Calculated properties

formula  symmetry  system  theory  remark  result  lab value
MgZnAl₄O₈  F4̄3m  -  PBEsol  -  me* 0.36 m_e  -
rock-salt ScN  Fm-3m  -  PBE  without LO-TO splitting  highest phonon wavenumber at q = 0 (without LO–TO splitting) 283 cm-1  ScN (Fm-3m): highest zone-centre phonon 340.7 cm⁻¹ (film, spectroscopic ellipsometry)
SnGeO3  Cm  -  PBEsol+D3(BJ)  doubtful: it includes the strain energy of another functional's geometry  E_form -1.44 eV per atom  -
Sr2Cr2O5  Pbam  -  PBE+U  -  maximum site-projected spin moment 2.900 Bohr magnetons  -
Ni₈GeSi₇  Pm  uniaxial strain ∥ [100]: +4.5%, transverse dimensions constant  r²SCAN  doubtful  E(ε) − E(0) 20.91 meV atom⁻¹  -
KNaH₂Te₂  Pm  -  r²SCANh  -  computed direct band gap 3.270 eV  -
Ga  Cmce  +1% equibiaxial strain in (100), other strain components zero  PBEsol  doubtful: the k-mesh, or the interpolation on it, may be too coarse  softest optical mode frequency at q = 0 (negative if unstable) 69.24 cm-1  -
tetragonal SrTiO₃  -  -3.6% isotropic strain within the (001) plane  PBE  -  E(ε) − E(0) 32.30 meV atom⁻¹; avg. in-plane stress (+ = tension) -11.92 GPa  -